Computed values

compound, space group, case, method, remark, result, expt.
Al5SiS4, I4/m, -, GGA-PBEsol, -, density of states within about 0.2 eV of the Fermi energy 0.265 states/eV per atom, -
NbRu2Al, P4/mmm, -, rSCAN, -, density of states within about 0.2 eV of the Fermi energy 0.306 states/eV per atom; average Fermi velocity 4.487 10⁵ m/s, -
FeNi5Pd, Imm2, -, r²SCAN, -, density of states within about 0.2 eV of the Fermi energy 1.023 states/eV per atom; electron spin polarization in an energy window around E_F -71.10 %; largest local magnetic moment (spin contribution) 3.090 Bohr magnetons, -
Y3ZrRh4, P4/mmm, +2% biaxial (001) strain at constant perpendicular cell length, MS-B86bl, "doubtful: the k-mesh, or the interpolation on it, may be too coarse", density of states within about 0.2 eV of the Fermi energy 0.572 states/eV per atom, -
Nb6AlPb, Pm-3, -, r2SCAN+SOC, -, density of states within about 0.2 eV of the Fermi energy 1.339 states/eV per atom, -
Rh3IrAl4, P4/mmm, +1% biaxial strain in the (110) plane, GGA-PBEsol, -, density of states within about 0.2 eV of the Fermi energy 0.313 states/eV per atom; strain energy E_s 3.238 meV per atom; mean in-plane stress σ_∥ (positive = tensile) 3.870 GPa, -
ScTiCu, P-62m, -, r²SCAN, -, density of states within about 0.2 eV of the Fermi energy 0.833 states/eV per atom; electron spin polarization in an energy window around E_F 46.79 %; largest local magnetic moment (spin contribution) 0.810 Bohr magnetons, -
YReCo4, F-43m, -, r2SCAN+rVV10, -, density of states within about 0.2 eV of the Fermi energy 0.963 states/eV per atom; electron spin polarization in an energy window around E_F -74.58 %; largest local magnetic moment (spin contribution) 1.806 Bohr magnetons, -
NbFe2, Fd-3m, ISPIN = 1, LDA, -, density of states within about 0.2 eV of the Fermi energy 1.482 states/eV per atom, -
Hg2ZnSe3, P-3m1, -, rSCAN, -, density of states within about 0.2 eV of the Fermi energy 0.414 states/eV per atom, -
UAuCu4, F-43m, +0.8% strain applied along the [001] axis, r²SCAN, not the ground state, density of states within about 0.2 eV of the Fermi energy 1.052 states/eV per atom; electron spin polarization in an energy window around E_F 53.34 %; largest local magnetic moment (spin contribution) 2.241 Bohr magnetons, -
VFeIrNi, Pmmm, biaxially strained by -1% in the (001) plane, LDA, doubtful, density of states within about 0.2 eV of the Fermi energy 0.734 states/eV per atom; average Fermi velocity 2.994 10⁵ m/s; electron spin polarization in an energy window around E_F -23.58 %; largest local magnetic moment (spin contribution) 1.716 Bohr magnetons, -
Ta2VWN4, P3m1, -, r²SCAN, -, density of states within about 0.2 eV of the Fermi energy 0.244 states/eV per atom, -
Ti2Ni2In, P4/mbm, -, vdW-DF-cx, -, density of states within about 0.2 eV of the Fermi energy 0.629 states/eV per atom, -
A15 triniobium aluminide, Pm-3n, at p = 3 GPa, MS1, -, density of states within about 0.2 eV of the Fermi energy 1.456 states/eV per atom, -
Y2Al3, Cmcm, -, HISS, -, density of states within about 0.2 eV of the Fermi energy 0.630 states/eV per atom, -
MoIrNi, P21/m, biaxially strained by -1% in the (001) plane, SOGGA, -, density of states within about 0.2 eV of the Fermi energy 0.755 states/eV per atom, -
ZrNb2Ti3Ge2Si, Amm2, biaxially strained by -2.4% in the (010) plane, GGA-PBEsol, -, density of states within about 0.2 eV of the Fermi energy 0.392 states/eV per atom; strain energy E_s 18.92 meV per atom; mean in-plane stress σ_∥ (positive = tensile) -7.885 GPa, -
Fe3Pt, P2/m, -, rev-vdW-DF2, -, density of states within about 0.2 eV of the Fermi energy 0.799 states/eV per atom; average Fermi velocity 3.413 10⁵ m/s; electron spin polarization in an energy window around E_F -47.83 %; largest local magnetic moment (spin contribution) 2.697 Bohr magnetons, Fe3Pt (Pm-3m): ordered moment 2.7 μB (for Fe)
Ti4WC4N, R-3m, -, AM05, -, density of states within about 0.2 eV of the Fermi energy 0.348 states/eV per atom, -
TaRu8, I4/mmm, -, vdW-DF, -, density of states within about 0.2 eV of the Fermi energy 1.153 states/eV per atom, -
PdCu, R-3m, at p = 9 GPa, GGA-PBEsol, -, density of states within about 0.2 eV of the Fermi energy 0.450 states/eV per atom; average Fermi velocity 6.640 10⁵ m/s, -
HfAu2, I4/mmm, -, LDA, -, density of states within about 0.2 eV of the Fermi energy 0.506 states/eV per atom; average Fermi velocity 3.060 10⁵ m/s, -
Na2Cu2CrTe4, C2/m, -, r²SCAN, -, density of states within about 0.2 eV of the Fermi energy 0.281 states/eV per atom; electron spin polarization in an energy window around E_F 6.53 %; largest local magnetic moment (spin contribution) 3.312 Bohr magnetons, -
Mg4IrNiIn2, P-6m2, using the Mg4IrPtIn2 cell parameters, LDA, -, density of states within about 0.2 eV of the Fermi energy 0.540 states/eV per atom, -
Sc5Ag4Zn, P4/mmm, "-4.5% strain along the [110] axis, no transverse cell relaxation", GGA-PBEsol, -, density of states within about 0.2 eV of the Fermi energy 0.860 states/eV per atom; uniaxial stress σ (positive in tension) -7.472 GPa, -
Sc4BSb2, I4/mmm, biaxially strained by -3% in the (100) plane, rSCAN, -, density of states within about 0.2 eV of the Fermi energy 0.617 states/eV per atom, -
CuAg5Sn2, Pm, -0.5% strain applied along the [001] axis, GGA-PBEsol, -, density of states within about 0.2 eV of the Fermi energy 0.263 states/eV per atom, -
Rh3Cu7, Cm, -, HSE06, -, density of states within about 0.2 eV of the Fermi energy 0.403 states/eV per atom, -
Sc3Pt2Ag, P4/mmm, -, GGA-PBEsol, -, density of states within about 0.2 eV of the Fermi energy 0.704 states/eV per atom; Hill-averaged shear modulus G_H 44.32 GPa; polycrystalline Young's modulus (Hill) 118.7 GPa; c11 170.5 GPa; c12 106.7 GPa; c13 96.72 GPa, -
Ag2Te2Se, C2/m, -, HSE06, -, density of states within about 0.2 eV of the Fermi energy 0.376 states/eV per atom, -
NbPtS2Se2, Pm, -, r2SCAN+D3(BJ), -, density of states within about 0.2 eV of the Fermi energy 0.505 states/eV per atom, -